DFT results

When bulk CdS (P63mc) is measured, the band gap is 2.42 eV (bulk). Within HSE06@PBE, the (10-10) surface of wurtzite CdS in P63mc (14.6 Å film) is found to have a calculated band gap of 2.20 eV. A (010) slab of LaYSc2O6 in Cm (thickness t = 5.2 Å) was studied in TPSS, where its calculated band gap equals 2.93 eV. Within revPBE+D3(BJ), SnGe in P-3m1 is found to have a calculated band gap of 0.00 eV. HfBiZn in P4/mmm was studied in DFT (PBE), where its calculated band gap equals 0.00 eV. The (110) surface of Ti4AgCu in P4/mmm (8.2 Å film) was studied in r2SCAN meta-GGA, where its calculated band gap equals 0.00 eV. NbVN2 in P-6 was studied in DFT (PBE), where its calculated band gap equals 0.00 eV. In experiments on bulk PbS0.5Se0.5 (alloy, Fm-3m), the band gap is 0.33 eV (300 K). Within HSE06 hybrid DFT, a (11-20) slab of Pb2SSe in R-3m (thickness t = 8.6 Å) is found to have a calculated band gap of 1.89 eV. In the lab, WSSe (P3m1) shows an optical gap of 1.89 eV (film, 1 layer, 4 K, reflectance contrast and photoluminescence). Within rev-vdW-DF2, a sheet of WSSe in Imm2 (2 layers) is found to have a calculated band gap of 1.32 eV.